DFT results

With MACE-MPA-0 (machine-learned potential), we obtain for Hf$_3$Si$_3$N$_8$ (space group P$\bar{6}$, #174) (remark: without LO-TO splitting) a highest-frequency Γ mode without LO–TO splitting of 788 cm^-1.
With r2SCAN, we obtain for Co$_2$ZrSi$_2$ (space group I4/mmm, #139) (remark: without LO-TO splitting) a highest-frequency Γ mode without LO–TO splitting of 516 cm^-1.
With PBEsol, we obtain for Li$_2$MgZrO$_4$ (space group I$\bar{4}$m2, #119) (+0.8% uniaxial deformation along [001]) (remark: without LO-TO splitting) a highest-frequency Γ mode without LO–TO splitting of 535 cm^-1.
With PET-MAD-S 1.6 (machine-learned potential), we obtain for GeSn3C6 (space group Cm) (remark: without LO-TO splitting) a highest-frequency Γ mode without LO–TO splitting of 1261 cm^-1.
Calculations on B2 ruthenium monoaluminide (at p = 12 GPa) with r2SCAN (remark: without LO-TO splitting) yield a highest-frequency Γ mode without LO–TO splitting of 356 cm^-1.
Calculations on hafnium(III) nitride (HfN) (space group P6$_3$/mmc, #194) with r2SCAN (remark: without LO-TO splitting) yield a highest-frequency Γ mode without LO–TO splitting of 656 cm^-1.
Calculations on Hf3ZrTi2N6 (space group Pm) with PET-OMAD-S (machine-learned potential) (remark: without LO-TO splitting) yield a highest-frequency Γ mode without LO–TO splitting of 589 cm^-1.
With MACE-MPA-0 (machine-learned potential), we obtain for Cd6RuPtC2 (space group P4/mmm) (remark: without LO-TO splitting) a highest-frequency Γ mode without LO–TO splitting of 500 cm^-1.
With PET-OMat-S (machine-learned potential), we obtain for ordered Si$_{0.5}$Ge$_{0.5}$ (space group Pmma, #51) ((001) biaxial strain, ε = +1%) (remark: without LO-TO splitting) a highest-frequency Γ mode without LO–TO splitting of 463 cm^-1. Measurements on Si0.5Ge0.5 (diamond-type random alloy, Fd-3m) find a highest zone-centre phonon of 490 cm⁻¹ (film, 300 K, Raman scattering).
Calculations on rutile SnO2 (space group P42/mnm) (+0.75% biaxial strain in the (110) plane) with PET-MAD-S 1.6+D3(BJ) (machine-learned potential) (remark: without LO-TO splitting) yield a highest-frequency Γ mode without LO–TO splitting of 755 cm^-1. In the lab, unstrained SnO2 (rutile, P42/mnm) shows a highest zone-centre phonon of 779.2 cm⁻¹ (powder, Raman).
Calculations on breithauptite (nickel monoantimonide) (+2% uniaxial deformation along [0001]) with r2SCAN (remark: without LO-TO splitting) yield a highest-frequency Γ mode without LO–TO splitting of 235 cm^-1.
With PET-OMat-S (machine-learned potential), we obtain for LiLaCdP$_2$ (space group Pmmm, #47) (remark: without LO-TO splitting) a highest-frequency Γ mode without LO–TO splitting of 327 cm^-1.
With PBE, we obtain for KRbH2 (space group P4/mmm) (remark: without LO-TO splitting) a highest-frequency Γ mode without LO–TO splitting of 749 cm^-1.
Calculations on indium(II) sulfide (InS) (space group P$\bar{6}$m2, #187) with PBE+D3(BJ) (remark: without LO-TO splitting) yield a highest-frequency Γ mode without LO–TO splitting of 288 cm^-1. Measurements on InS (Pnnm) find a highest zone-centre phonon of 317.6 cm⁻¹ (single crystal, 300 K, Raman scattering).
Calculations on ZrSiC$_2$ (space group P3m1, #156) with PET-OMat-S (machine-learned potential) (remark: without LO-TO splitting) yield a highest-frequency Γ mode without LO–TO splitting of 796 cm^-1.
Calculations on MnPd$_2$Ge (space group Fm$\bar{3}$m, #225) (lattice fixed to that of MnCo$_2$Ge) with PET-OMat-S (machine-learned potential) (remark: without LO-TO splitting) yield a highest-frequency Γ mode without LO–TO splitting of 319 cm^-1.
Calculations on Ta$_2$MoIn (space group Fm$\bar{3}$m, #225) with PET-OMat-S (machine-learned potential) (remark: without LO-TO splitting) yield a highest-frequency Γ mode without LO–TO splitting of 192 cm^-1.
Calculations on ordered Ge$_{0.25}$Si$_{0.75}$ (space group P2/m, #10) with Tersoff (force field) (remark: without LO-TO splitting) yield a highest-frequency Γ mode without LO–TO splitting of 523 cm^-1. In the lab, Ge0.25Si0.75 (diamond-type random alloy, Fd-3m) shows a highest zone-centre phonon of 502 cm⁻¹ (film, 300 K, Raman scattering).
With PET-OMat-S (machine-learned potential), we obtain for zinc-blende aluminum monophosphide ((110) biaxial strain, ε = -1%) (remark: without LO-TO splitting) a highest-frequency Γ mode without LO–TO splitting of 437 cm^-1. When unstrained AlP (sphalerite, F-43m) is measured, the zone-centre TO phonon is 439 cm⁻¹ (298 K).
Calculations on stannic sulfide (SnS$_2$) (space group I$\bar{4}$2d, #122) with PBEsol (remark: without LO-TO splitting) yield a highest-frequency Γ mode without LO–TO splitting of 348 cm^-1. As measured, SnS2 (P-3m1) has a highest zone-centre phonon of 339 cm⁻¹ (single crystal, room-temperature far-infrared reflectivity).
With PET-OMat-S (machine-learned potential), we obtain for C$_5$HfN$_8$ (space group I$\bar{4}$, #82) (remark: without LO-TO splitting) a highest-frequency Γ mode without LO–TO splitting of 1494 cm^-1.
With PBE, we obtain for wurtzite InN (space group P63mc) (remark: without LO-TO splitting) a highest-frequency Γ mode without LO–TO splitting of 543 cm^-1. In the lab, InN (F-43m) shows a highest zone-centre phonon of 457 cm⁻¹ (film, Raman scattering).
With SevenNet-0 (machine-learned potential), we obtain for Hf$_3$AlC (space group Pm$\bar{3}$m, #221) (remark: without LO-TO splitting) a highest-frequency Γ mode without LO–TO splitting of 391 cm^-1.
Calculations on MgS (space group P63mc) with r2SCAN+D3(BJ)-ATM (remark: without LO-TO splitting) yield a highest-frequency Γ mode without LO–TO splitting of 408 cm^-1. When MgS (Fm-3m) is measured, the highest zone-centre phonon is 240 cm⁻¹ (infrared spectroscopy).